At the rev-vdW-DF2 level, YbAgGe in P6̄2m, No. 189 shows a bulk modulus of 74 GPa.

At the vdW-DF2 level, half-Heusler LuPtBi in F-43m shows an energy of formation of -0.92 eV/atom.

Experiment gives PbWO4 (I41/a) a = 5.44, c = 12.01 Å (tetragonal). According to r2SCAN0, scheelite-type PbWO₄ in I4₁/a, No. 88 has a lattice constant a of 5.465 Å and a lattice constant c of 11.973 Å.

According to BEEF-vdW, K3Ta2AsS11 in Cc has a lattice constant a of 14.631 Å, a lattice constant b of 12.931 Å, a lattice constant c of 9.794 Å and a cell angle β of 99.24 degrees.

According to r2SCAN+D3, SeCl4 in C2/c has a lattice constant a of 16.358 Å, a lattice constant b of 9.985 Å, a lattice constant c of 14.713 Å and a cell angle β of 116.78 degrees.

In the lab, CdGeAs2 (I-42d) shows a shear modulus of 29.5 GPa, a Young's modulus of 76 GPa, a Poisson's ratio of 0.32, a C11 of 94.5 GPa (tetragonal, single crystal, 298 K), a C12 of 60.5 GPa (single crystal) and a C13 of 59.7 GPa (chalcopyrite, single crystal, 290 K, ultrasonic wave velocity). At the DFT-r2SCAN level, chalcopyrite CdGeAs2 in I-42d shows an isotropic shear modulus of 30.9 GPa, an isotropic Young's modulus of 79.4 GPa, an isotropic Poisson's ratio of 0.284, an elastic constant C11 of 92.3 GPa, an elastic constant C12 of 46.4 GPa and an elastic constant C13 of 48.5 GPa.

Experiment gives Cu3SbSe4 (I-42m) a = 5.661, c = 11.28 Å. According to RPBE, Cu3SbSe4 in I-42m has a lattice constant a of 5.803 Å and a lattice constant c of 11.554 Å.

In the lab, AlN (P63mc) shows a bulk modulus of 209.5 GPa (wurtzite, derived from measured elastic constants). At the r2SCAN+rVV10 level, 2H-AlN shows a bulk modulus of 212 GPa.

In the lab, Co2B (I4/mcm) shows a volume of 8.85 Å³/atom (diffraction). According to RPBE, Co2B in I4/mcm has a volume of 8.9 Å³/atom.

According to DFT-r2SCAN, olivine-type Cd₂GeO₄ in Pnma, No. 62 has an energy of formation of -1.57 eV/atom.

At the optB86b-vdW level, NaOsO₃ in Pnma, No. 62 shows an elastic constant C33 of 255 GPa, an elastic constant C44 of 66.3 GPa and an elastic constant C66 of 73.1 GPa.

When Tl2S (R3) is measured, the volume is 28.91 Å³/atom (diffraction). At the DFT (LDA) level, carlinite (Tl₂S) shows a volume of 26.6 Å³/atom.

Measurements on CdCr2O4 (Fd-3m) find a volume of 11.34 Å³/atom (diffraction). According to optB86b-vdW, spinel CdCr₂O₄ in Fd3̄m, No. 227 has a volume of 11.4 Å³/atom.

Measurements on LiTaO3 (R3c) find a volume of 10.57 Å³/atom (293 K, diffraction). At the DFT-HSE06 level, LiNbO3-type LiTaO₃ shows a volume of 10.5 Å³/atom.

Experiment gives CrH (P63/mmc) a formation enthalpy of -6 kJ/mol (298 to 423 K). At the revPBE+D3 level, hexagonal CrH shows an energy of formation of -0.09 eV/atom.

According to BLYP, Cr₂GaC in P6₃/mmc, No. 194 has an energy of formation of -0.04 eV/atom.

According to vdW-DF-cx, zircon-type YbVO₄ has an energy of formation of -2.83 eV/atom.

According to revPBE, CrB-type YSi has a volume of 22.0 Å³/atom.

As measured, WCl4 (C2/m) has a = 11.782, b = 6.475, c = 8.062 Å (single crystal, single-crystal X-ray diffraction, on the paper's own axes). At the BEEF-vdW level, WCl₄ in C2/m, No. 12 shows a lattice constant a of 12.527 Å, a lattice constant b of 6.548 Å, a lattice constant c of 8.380 Å and a cell angle β of 130.39 degrees.

As measured, InAs (F-43m) has a C44 of 39.6 GPa (single crystal, 300 K). At the BEEF-vdW level, zinc-blende InAs in F-43m shows an elastic constant C33 of 66.4 GPa, an elastic constant C44 of 32.1 GPa and an elastic constant C66 of 32.1 GPa.

Measurements on Os (P63/mmc) find a bulk modulus of 373 GPa (hcp). At the revTPSS level, hcp Os shows a bulk modulus of 442 GPa.

Experiment gives Ni2Si (Pnma) a formation enthalpy of -34.1 kcal/mol (orthorhombic, 298 K). At the DFT-PBEsol level, Ni2Si in Pnma shows an energy of formation of -0.62 eV/atom.

Measurements on ZrO2 (P42/nmc) find a volume of 11.16 Å³/atom (diffraction). According to DFT-HSE06, tetragonal ZrO₂ has a volume of 11.2 Å³/atom.

Measurements on Gd3Ga5O12 (Ia-3d) find a longitudinal speed of sound of 6.4 km/s (garnet, single crystal, 293 K, Hill average of single-crystal constants, adiabatic, ultrasonic pulse), a transverse speed of sound of 3.528 km/s (garnet, single crystal, 293 K, Hill average of single-crystal constants, adiabatic, ultrasonic pulse) and a Debye temperature of 520 K. According to r2SCAN+D4, Gd3Ga5O12 in Ia-3d has a longitudinal speed of sound of 6.41 km/s, a transverse speed of sound of 3.50 km/s and a Debye temperature of 511 K.